Simulation summary

Ca1 Li1 Mg2 (No. 123), +2.4% isotropic strain within the (001) plane by SCAN -> volume 27 Å³/atom
Nb1 Ru1 (No. 123), -1.2% axial strain in the [110] direction by DFT-PBE -> volume 16 Å³/atom; vs lab value: unstrained Nb1 Ru1 (P4/mmm): volume = 15.88 Å³/atom (diffraction)
O6 Sn1 Sr2 Zr1 (No. 123) by rigid-ion Morse (force field) -> volume 14 Å³/atom
L10 PtPd, -1% isotropic strain within the (001) plane by vdW-DF-C09 -> volume 15 Å³/atom
GeSi3 (Pmn21) by DFT (LDA) -> volume 20 Å³/atom
Mg1 N2 Si1 (No. 166) by AM05 -> volume 9 Å³/atom
Mo2 S1 Se2 Te1 (No. 156), +0.5% isotropic strain within the (0001) plane by rev-vdW-DF2 -> volume 21 Å³/atom
Ir1 Nb1 Ru5 Ta1 (No. 25) by PET-OMat-S (machine-learned potential) -> volume 15 Å³/atom
Ge1 S8 Sb4 Sn1 (No. 8) by SevenNet-0 (machine-learned potential) -> volume 27 Å³/atom
C5 Ge1 Si5 Sn1 (No. 156), -0.5% isotropic strain within the (0001) plane by DFT-PBE -> volume 13 Å³/atom
ordered GeSe0.75S0.25 (No. 2) by DFT (LDA) -> volume 21 Å³/atom
Al1 Ba2 Li1 O4 (No. 123) by SevenNet-0 (machine-learned potential) -> volume 16 Å³/atom
P8 Sn3 Ti3 (No. 174), external pressure of 1 GPa by SevenNet-l3i5 (machine-learned potential) -> volume 25 Å³/atom
PbSiGe2 (P3m1) by DFT-PBE -> volume 27 Å³/atom
C1 N1 Ti2 (No. 166), external pressure of 5 GPa by GFN1-xTB (tight binding) -> volume 9 Å³/atom
cubic LaTiO3 (No. 221), external pressure of 4 GPa by PBE+rVV10L -> volume 12 Å³/atom; vs lab value: LaTiO3 (Pm-3m) at ambient pressure: volume = 12.05 Å³/atom (diffraction)
WCrO6 (P4/mmm), -3% biaxial strain in the (001) plane by MACE-MPA-0 (machine-learned potential) -> volume 13 Å³/atom
O6 Si2 Sn1 (No. 5), external pressure of 4 GPa by DFT (LDA) -> volume 12 Å³/atom
cubic CsPbBr3 (Pm-3m), -1% biaxial strain in the (111) plane by PET-OMat-S (machine-learned potential) -> volume 43 Å³/atom; vs lab value: unstrained CsPbBr3 (Pm-3m): volume = 40.45 Å³/atom (diffraction)
LaF3 (Pnma) by DFT-PBE -> volume 15 Å³/atom; vs lab value: LaF3 (P-3c1): volume = 13.69 Å³/atom (diffraction)
C1 Cr1 N1 Ti1 (No. 8), +2.4% axial strain in the [010] direction by LAK -> volume 10 Å³/atom
Ba2 Hf1 O6 Pb1 (No. 123) by DFT-PBEsol -> volume 15 Å³/atom
ordered Hf0.5Zr0.5O2 (No. 166) by MACE-MPA-0 (machine-learned potential) -> volume 11 Å³/atom
ordered Ge0.625Si0.375 (No. 25), -1.5% axial strain in the [100] direction by GFN1-xTB (tight binding) -> volume 23 Å³/atom